Computed values

crystal & space group & case & functional & result & lab value \\
\hline
cubic lanthanum zirconium oxide (La3ZrO) & #221 & - & DFT (PBEsol) & crystallographic density Dx 6.95 g/cm³; energy relative to the most stable decomposition products 91 meV/atom; N(EF) 1.02 per eV per atom & - \\
Sn3WO6 & R3 & - & DD-RSH-CAM with spin-orbit coupling & calculated band gap 2.8 eV & - \\
orthorhombic intermetallic CaRhIn4 & #51 & - & r2SCAN meta-GGA & ρ(300 K) for 8 nm × 8 nm wire (r2SCAN, SOC-corrected where applicable) 31.4 micro-ohm cm; Drude momentum relaxation time of electrons at 300 K in r2SCAN, with any spin-orbit coupling correction included 20.0 fs; r2SCAN Ziman electron-phonon resistivity at 77 K, SOC-corrected where applicable 3.60 micro-ohm cm; r²SCAN intraband plasma frequency with spin-orbit coupling correction, if any 3.67 eV; temperature coefficient of the phonon-limited resistivity at 300 K (r2SCAN, with any spin-orbit correction) 0.347 % per K; ratio of the largest to the smallest principal resistivity 2.22 & - \\
trigonal intermetallic TaCo3Ga2 & #164 & - & r2SCAN meta-GGA & crystallographic density Dx 11.00 g/cm³; energy relative to the most stable decomposition products 34 meV/atom; atomization energy per atom 4.91 eV atom⁻¹; N(EF) 0.22 per eV per atom & - \\
Ca5Ag2Bi & I4/mcm & - & r2SCAN meta-GGA & average volume per atom 30 Å³/atom & - \\
Co4SnSb12 & Im-3 & - & r2SCAN meta-GGA & crystallographic density Dx 7.89 g/cm³; energy relative to the most stable decomposition products 85 meV/atom; atomization energy per atom 3.13 eV atom⁻¹; N(EF) 0.36 per eV per atom & - \\
triclinic holmium zirconium oxide (Ho4Zr3O12) & #2 & - & HSE06 hybrid DFT & phonon thermal conductivity along a at 300 K from the BTE with HSE06 force constants 5.60 W m⁻¹ K⁻¹; b-axis lattice thermal conductivity at 300 K (HSE06, phonon BTE) 6.47 W m⁻¹ K⁻¹; component of the lattice thermal conductivity tensor along c at 300 K (DFT-HSE06, BTE) 4.98 W m⁻¹ K⁻¹; HSE06 BTE mean free path Λ50 at 50% thermal conductivity accumulation at 300 K 63.0 nm; directionally averaged lattice thermal conductivity κL of the isotopically pure crystal at 300 K from the HSE06 phonon BTE 5.77 W m⁻¹ K⁻¹; four-phonon scattering fraction for heat-carrying phonons at 300 K (BTE, HSE06) 4.4 % & - \\
tetragonal indium bismuth telluride (In5Bi2Te) & #140 & - & r2SCAN+rVV10 & average volume per atom 28 Å³/atom & - \\
tetragonal gallium selenide (Ga4Se) & #87 & - & r2SCAN+rVV10 & crystallographic density Dx 6.24 g/cm³; energy relative to the most stable decomposition products 342 meV/atom; atomization energy per atom 2.89 eV atom⁻¹; N(EF) 0.32 per eV per atom & - \\
π-phase Mg3FeAl9Si5 & - & - & r2SCAN meta-GGA & calculated band gap 0.0 eV & - \\
tetragonal thallium silver gallium selenide (TlAg2GaSe4) & #82 & - & r2SCAN+rVV10 & rigidity modulus 12 GPa; Young modulus 34 GPa & - \\
PbSb2O6-type MnSb2O6 & - & - & r2SCAN meta-GGA & wavenumber of the strongest IR band 520 cm^-1; integrated molar absorption coefficient of the strongest IR line 2515 km/mol per formula unit; total IR intensity per unit volume 52.97 km/mol per Å³; strength of the most intense infrared absorption line normalised to the summed strength of all lines 43 %; highest Γ-point phonon frequency without LO–TO splitting 654 cm^-1 & - \\
monoclinic Rh4Si3As & #6 & - & r2SCAN meta-GGA & net magnetization 0.0 μB/atom & - \\
tetragonal magnesium beryllium selenide (MgBeSe2) & #122 & - & PBEsol, with the gap widened to HSE06's & electronic part of the relative permittivity after widening the bandgap to that of HSE06 4.9; static relative permittivity εr with the bandgap opened to match HSE06 7.5 & - \\
orthorhombic potassium terbium chloride (K2TbCl5) & #62 & - & r2SCAN meta-GGA & crystallographic density Dx 3.19 g/cm³; energy relative to the most stable decomposition products -23 meV/atom & - \\
monoclinic yttrium cobalt silicide (Y2CoSi2) & #12 & - & DFT (PBEsol) & bulk modulus 107 GPa & - \\
Au3Zn (R2) & - & - & r2SCAN, from the Fermi surface & mean plasma energy ħω_p 5.07 eV & - \\
calcite-type FeBO3 & #167 & gap: own, wavelength: 1150, thickness: 200 & r2SCAN+U with independent particles and r2SCAN+U's gap & difference in optical absorption threshold between polarizations 0.05 eV; optical absorption coefficient α at 1150 nm 0.00 per μm; theoretical maximum solar cell efficiency for a film 200 nm thick 7.7 %; IPA optical dielectric constant 4.67 & - \\
monoclinic CuIn2AsS2 & #8 & - & r2SCAN+rVV10 & formation energy -0.5 eV atom⁻¹ & - \\
trigonal MgZnSeS & #156 & - & strained cells' levels (r2SCAN, without spin-orbit coupling) & electron deformation potential 4.5 eV & - \\
Ba2(CN2)F2 & Cmce & - & HSE06 hybrid DFT & calculated lowest direct bandgap 4.70 eV & - \\
orthorhombic GeTe & #63 & - & r2SCAN+D4 & rigidity modulus 15 GPa; Young modulus 38 GPa & GeTe (R3m): shear modulus 20 GPa (resonant ultrasound spectroscopy at room temperature), Young's modulus 50.9 GPa (resonant ultrasound spectroscopy at room temperature) \\
tetragonal intermetallic Ta5W3 & #123 & - & r2SCAN+rVV10 & formation energy -0.1 eV atom⁻¹ & - \\
rhombohedral rubidium cadmium arsenide (RbCd4As3) & #166 & (10-14)-oriented surface & r2SCAN meta-GGA & surface energy γ 0.3 J m⁻² & - \\